Compound; Space group; Functional; V/N [Å3/atom]; expt.
Zr15O2; P-3, No. 147; GGA-PBEsol; 20.1; -
Mg3ZnS4; Pmn21; r²SCANh; 21.9; -
C3H6S3; Pmn21; r²SCAN+D4; 11.4; -
Li2MnF6; I-42d; r2SCAN meta-GGA; 17.7; Li2MnF6 (P-3m1): volume 10.44 Å³/atom (diffraction)
Li3NbO4; Pmn21; GGA-PBE; 11.6; Li3NbO4 (C2/m): volume 9.39 Å³/atom (20 K, diffraction)
NiCoAlO4; P4122; r²SCAN+U; 9.3; -
(CNCl)2(C2Cl6); C2/m, No. 12; r²SCAN+D4; 24.0; -
Ag2SrSnTe4; I222, No. 23; r2SCAN meta-GGA; 33.2; -